Q: What does DFT-PBE give for barium zirconium titanium oxide (Ba2ZrTiO6) (P4/mmm, no. 123) (remark: doubtful)?
A: The directional harmonic mean hole mass ⟨1/m_h*⟩⁻¹ is 1.343 m_0.

Q: What does DFT (LDA) give for Y2Pd2SiTe (R3m, no. 160) (remark: doubtful: the gap is so narrow that the bands may be inverted)?
A: The electron effective mass is 0.38 m_0.

Q: What does DFT (LDA) give for KGeI3 (R3m) (remark: without LO-TO splitting)?
A: The highest optical phonon frequency at Γ is 126 cm-1.

Task: estimate the DFT-PBE result for Cs2Cd2Cl3Br3 (P-6m2, no. 187) (under biaxial strain of +1% in the (10-10) plane).
Answer: lattice parameter c 6.829 Å, density ρ 3.906 g/cc, average distance from each atom to its closest neighbor 2.951 Å, smallest first-neighbour distance of chlorine 2.672 Å, d_max from Cl to its first coordination shell 2.678 Å and out-of-plane strain ε_⊥ for the (10-10) orientation -0.604 %

Q: What does DFT-PBEsol give for the Cu-Ga compound Cu3Ga (Pm-3m, no. 221) (with the lattice vectors of Ni3Ga)?
A: The average distance from each atom to its closest neighbor is 2.496 Å and the ⟨d⟩ from the Cu site to its 12 NNs is 2.496 Å.

Q: What does AM05 give for hafnium zirconium nitride (HfZr5N6) (P-6m2, no. 187)?
A: The calculated bandgap energy is 0.0 eV.

Task: estimate the SevenNet-0 (machine-learned potential) result for 6H-GeC (P63mc) (started as P63mc).
Answer: cell volume per atom 12 A^3/atom

Task: estimate the CHGNet 0.3.0 (machine-learned potential) result for the La-Tl compound La3Tl (Pm-3m, no. 221) (under biaxial strain of -1.2% in the (001) plane).
Answer: energy difference ΔE with respect to the unstrained lattice 0.227 meV per atom and average in-plane stress (tensile positive) -0.123 GPa

Q: What does SevenNet-l3i5 (machine-learned potential) give for NaKH2O2 (Pm, no. 6) (remark: without LO-TO splitting)?
A: The highest optical phonon frequency at Γ is 3724 cm-1.

Experimentally, Hg2WO4 (phase not stated) has a formation enthalpy of -958 kJ/mol (298 K).
Q: What does rev-vdW-DF2 give for mercury tungsten oxide (Hg2WO4) (C2/c, no. 15)?
A: The formation energy from the elements is -1.5 eV atom⁻¹.

Task: estimate the DFT (LDA) result for the Nb-Ni compound NbNi3 (Pm-3m, no. 221).
Answer: N(E) within ~0.2 eV of E_F 1.781 states/eV per atom, average electron speed at the Fermi level 1.494 10⁵ m/s and maximum site-projected spin moment 0.000 Bohr magnetons

Q: What does PBE+D3(BJ) give for NbW3S3Se5 (Pm) (+3.6% biaxial strain in the (001) plane)?
A: The d_max from Nb to its first coordination shell is 2.615 Å and the out-of-plane strain ε_⊥ for the (001) orientation is -1.111 %.

When MnSe (cubic, Fm-3m) is measured, the density is 5.45 g/cm³ (298 K).
Q: What does DFT-PBEsol give for manganese selenide (MnSe) (R-3m, no. 166)?
A: The density ρ is 5.979 g/cc, the average distance from each atom to its closest neighbor is 2.649 Å, the unit-cell parameter a is 3.752 Å, the lattice parameter c is 9.153 Å and the ⟨d⟩ from the Se site to its 6 NNs is 2.649 Å.

Task: estimate the DFT-PBE result for HfGeO4 (Cmmm, no. 65).
Answer: electron effective mass 0.32 m_0

In experiments on MgZn2O3 (alloy, P63mc), the band gap is 3.99 eV (film, optical transmission).
Task: estimate the DFT-PBEsol result for magnesium zinc oxide (MgZn2O3) (P3m1, no. 156) (under biaxial strain of -3% in the (0001) plane).
Answer: calculated bandgap energy 1.2 eV

Experiment gives GaSb (F-43m) a Knoop hardness of 448 kgf/mm² (zincblende, 300 K), a longitudinal speed of sound of 4.26 km/s (298 K), a transverse speed of sound of 2.52 km/s and a Debye temperature of 265 K.
Task: estimate the DFT-PBE result for cubic GaSb.
Answer: theoretical Vickers hardness (H_v, empirical model) 4.332 GPa, longitudinal sound velocity v_l (polycrystalline) 3.956 km/s, speed of sound (shear waves, polycrystal) 2.329 km/s and Θ_D (elastic) 247.1 K

Measurements on unstrained Ge (Fd-3m) find a volume of 22.63 Å³/atom (diffraction).
Task: estimate the PET-MAD-S 1.6 (machine-learned potential) result for hexagonal-diamond Ge (under biaxial strain of +1.2% in the (0001) plane).
Answer: cell volume per atom 23 A^3/atom

Q: What does DFT-PBEsol give for the W-Nb compound W3Nb2 (I4/mmm, no. 139)?
A: The N(E) within ~0.2 eV of E_F is 0.519 states/eV per atom, the Hill shear modulus is 111.0 GPa, the VRH-averaged elastic modulus E is 292.1 GPa, the elastic stiffness coefficient c11 is 445.8 GPa, the elastic stiffness coefficient c12 is 179.8 GPa and the elastic stiffness coefficient c13 is 171.2 GPa.

Task: estimate the GFN1-xTB (tight binding) result for indium gallium phosphide (InGa3P4) (P-4m2, no. 115).
Answer: cell volume per atom 23 A^3/atom

Q: What does DFT-PBEsol give for ScHfFe4 (F-43m)?
A: The cell volume per atom is 13 A^3/atom.

In the lab, unstrained MgCl2 (P-3m1) shows a volume of 22.68 Å³/atom (diffraction).
Task: estimate the r²SCAN+D3(BJ) result for beta-MgCl2 (P-3m1, no. 164) (under biaxial strain of +1% in the (0001) plane).
Answer: cell volume per atom 22 A^3/atom

Q: What does PET-OMat-S (machine-learned potential) give for the Fe-Pt-Pd-Ni compound Fe2PtPd2Ni3 (Pmm2, no. 25)?
A: The Hill shear modulus is 82.40 GPa, the VRH-averaged elastic modulus E is 200.7 GPa, the Poisson's ratio (Hill) is 0.218, the longitudinal sound velocity v_l (polycrystalline) is 4.526 km/s, the speed of sound (shear waves, polycrystal) is 2.718 km/s and the Θ_D (elastic) is 381.2 K.

Task: estimate the DFT-PBEsol result for zirconium titanium cobalt silicide (ZrTiCo2Si4) (Pm, no. 6) (under biaxial strain of +1% in the (100) plane).
Answer: unit-cell parameter a 4.965 Å, unit-cell edge length b 3.794 Å, lattice parameter c 5.707 Å, density ρ 5.705 g/cc, average distance from each atom to its closest neighbor 2.413 Å and smallest first-neighbour distance of cobalt 2.332 Å

Q: What does PBE+D3(BJ) give for AlBN2 (P-6m2, no. 187)?
A: The orientationally averaged electronic relative permittivity ε_r,∞ is 4.445.

Task: estimate the SevenNet-l3i5 (machine-learned potential) result for Ag2In (P63/mmc).
Answer: cell volume per atom 20 A^3/atom

As measured, LuAuSn (F-43m) has a volume of 23.58 Å³/atom (diffraction).
Q: What does MACE-MPA-0 (machine-learned potential) give for the Lu-Au-Sn compound LuAuSn (F-43m, no. 216)?
A: The cell volume per atom is 24 A^3/atom.

Q: What does DFT (r2SCAN) give for strontium zirconium ruthenium oxide (Sr2ZrRuO6) (I4/m, no. 87) (P = 4.5 GPa)?
A: The calculated bandgap energy is 0.0 eV.

Experiment gives unstrained ZnS (8H, P63mc) a band gap of 3.83 eV.
Q: What does PBEsol+D3 give for 8H-ZnS (under biaxial strain of +0.5% in the (10-10) plane)?
A: The calculated minimum direct energy gap is 2.358 eV.

Q: What does r²SCAN+D3(BJ) give for TaTiSe4 (P-6m2)?
A: The N(E) within ~0.2 eV of E_F is 0.521 states/eV per atom.

Q: What does DFT-PBE give for a sheet of TiSSe?
A: The calculated bandgap energy is 0.5 eV.

Experiment gives SrRuO3 (Pnma) an ordered moment of 1.4 μB (for Ru, neutron powder diffraction).
Task: estimate the hybrid DFT (HSE06) result for cubic perovskite SrRuO3.
Answer: maximum site-projected spin moment 1.376 Bohr magnetons

Q: What does DFT-PBE give for Li2CoTiO4 (P1) (Cm order)?
A: The density ρ is 4.246 g/cc and the average distance from each atom to its closest neighbor is 1.987 Å.